First-principles data

Within BEEF-vdW, ZrHf2S2Se4 [C2] is found to have a theoretical smallest direct gap of 1.384 eV. Sn2PtS3Se3 [Cm] (under an applied pressure of 3 GPa) was studied in r2SCAN+rVV10, where its theoretical smallest direct gap equals 1.353 eV. PbZn4S2Se3 [R3m] (on the lattice of HgZn4S2Se3) was studied in HSE06 hybrid DFT, where its theoretical smallest direct gap equals 2.059 eV. MgSnF6 [R-3] was studied in DFT-LDA, where its theoretical smallest direct gap equals 3.442 eV. Tl2ZrCl4IBr [Cm] (+4.5% biaxial strain in (001), no Poisson relaxation) was studied in DD-r2SCANH, where its theoretical smallest direct gap equals 4.855 eV. Within M06-2X, Al4P2AsSb [Amm2] (under biaxial strain of +1.5% in the (001) plane) is found to have a theoretical smallest direct gap of 3.484 eV. Within HSEsol+SOC, Cd4S3Te [Cm] (-0.5% uniaxial strain along [100]) is found to have a theoretical smallest direct gap of 1.146 eV, an energy relative to the unstrained cell of 0.098 meV/atom and a uniaxial stress, positive in tension of -0.238 GPa. Sn2Si3Ge5 [R3m] (+1.5% shear deformation between [0001] and [1-100]) was studied in HSE06 hybrid DFT, where its theoretical smallest direct gap equals 0.379 eV, its energy relative to the unstrained cell equals 0.774 meV/atom and its shear stress equals 0.678 GPa. Within TASK, GeSi3C4 [P-4m2] ([001] axis strained uniaxially by -1.5%) is found to have a theoretical smallest direct gap of 2.062 eV. cubic GaSb was studied in HSE06 hybrid DFT, where its theoretical smallest direct gap equals 0.807 eV. In the lab, it shows a band gap of 0.81 eV (zinc blende, 0 K, low-temperature photoluminescence). KRbIn2As2O [Cm] (+1.5% shear deformation between [010] and [100]) was studied in r2SCANh, where its theoretical smallest direct gap equals 1.703 eV, its energy relative to the unstrained cell equals 0.389 meV/atom and its shear stress equals 0.310 GPa. TiS3 [Cmcm] (-0.75% biaxial strain in the (010) plane) was studied in DFT-LDA (remark: doubtful: the gap is so narrow that the bands may be crossed or inverted), where its theoretical smallest direct gap equals 0.029 eV. Measurements on unstrained TiS3 (P21/m) find a band gap of 1.07 eV (optical absorption). SbI3Br2Cl6 [P-1] was studied in HSE06+D3(BJ), where its theoretical smallest direct gap equals 2.214 eV. AgAlSe2O8 [C2/m] was studied in WC, where its theoretical smallest direct gap equals 2.094 eV. CsRbSn2O3 [R-3m] (under an applied pressure of 6 GPa) was studied in r2SCAN meta-GGA, where its theoretical smallest direct gap equals 0.876 eV. CsKRb2Li4Te4 [I4mm] (+1.5% biaxial strain in (001), no Poisson relaxation) was studied in PBEsol+D3(BJ), where its theoretical smallest direct gap equals 2.149 eV.